We ran SOGGA11 on matlockite-type PbFBr (remark: doubtful: it includes the strain energy of another functional's geometry) and found that its ΔE_f is -1.3 eV atom⁻¹.
We ran rev-vdW-DF2 on TaMo2Se4Te2 (space group P3m1, trigonal) and found that its ΔE_f is -0.5 eV atom⁻¹.
We ran PET-OMat-S (machine-learned potential) on InB4N2P3 (space group R3m, rhombohedral) (remark: doubtful: it includes the strain energy of another functional's geometry) and found that its ΔE_f is -0.2 eV atom⁻¹.
When BaGa2GeO6 (space group R3, rhombohedral) (R3-ordered, unlike-pair fraction 33%) is calculated with LAK (remark: doubtful: it includes the strain energy of another functional's geometry), the ΔE_f is -2.2 eV atom⁻¹.
When Cu2GeSe3 (space group Cc, monoclinic) is calculated with vdW-DF2, the ΔE_f is -0.3 eV atom⁻¹. As measured, it has a formation enthalpy of -173.9 kJ/mol (powder, 298 K, EMF with a solid Cu+ electrolyte).
When WAu3 (space group Pmmn, orthorhombic) is calculated with GGA-PBEsol, the ΔE_f is 0.4 eV atom⁻¹.
We ran HSE on Sr4In5La (space group P4/mmm, tetragonal) and found that its ΔE_f is -0.5 eV atom⁻¹.
When Ag2CdSiSe2Te2 (space group Cm) is calculated with GGA-PBEsol, the ΔE_f is -0.2 eV atom⁻¹.
We ran PET-MAD-S 1.6 (machine-learned potential) on BeZnGe2As4 (space group I-42m, tetragonal) and found that its ΔE_f is -0.2 eV atom⁻¹.
We ran PET-OMat-S (machine-learned potential) on Pb5HgSe6 (space group C2/m, monoclinic) and found that its ΔE_f is -0.5 eV atom⁻¹.
We ran r2SCAN+D3(BJ) on C8H8BrNO2 (space group P21, monoclinic) and found that its ΔE_f is -0.3 eV atom⁻¹.
We ran HSE on Nb2TaIrO8 (space group Imm2, orthorhombic) (remark: doubtful: it includes the strain energy of another functional's geometry) and found that its ΔE_f is -2.3 eV atom⁻¹.